Calculated properties

[r²SCAN+rVV10] ordered Hf0.4Zr0.6C [R-3m], on the lattice of Hf2Ta3C5: density of states within about 0.2 eV of the Fermi level = 0.125 states/eV per atom
[DFT (LDA)] intermetallic TiW [Cmmm]: density of states within about 0.2 eV of the Fermi level = 1.364 states/eV per atom, mean Fermi velocity = 4.161 10⁵ m/s
[DFT-r2SCAN] CsCl-type TiAu: density of states within about 0.2 eV of the Fermi level = 0.765 states/eV per atom, mean Fermi velocity = 3.610 10⁵ m/s, spin polarisation near the Fermi level = 17.51 %, largest spin moment on one atom = 0.864 μB [expt.: TiAu (orthorhombic Pmma): ordered moment = 0.15 μB (for Ti, neutron diffraction)]
[DFT-PBEsol] ordered Sn0.25Ge0.75 [R3m], -1.5% uniaxial strain along [11-20]: density of states within about 0.2 eV of the Fermi level = 0.065 states/eV per atom, energy relative to the unstrained cell = 1.625 meV/atom, uniaxial stress, positive in tension = -1.343 GPa
[DFT (LDA)] intermetallic TiNiCuZn [P4mm]: density of states within about 0.2 eV of the Fermi level = 0.759 states/eV per atom, mean Fermi velocity = 2.994 10⁵ m/s
[DFT-r2SCAN] MoReS4 [P-6m2]: density of states within about 0.2 eV of the Fermi level = 0.394 states/eV per atom, spin polarisation near the Fermi level = 62.66 %, largest spin moment on one atom = 0.784 μB
[DFT-r2SCAN] TaWSe4 [P-6m2], +1.5% biaxial strain in the (0001) plane: density of states within about 0.2 eV of the Fermi level = 0.413 states/eV per atom
[RPBE] intermetallic Ti2Ru4IrAl3 [P4mm]: density of states within about 0.2 eV of the Fermi level = 0.475 states/eV per atom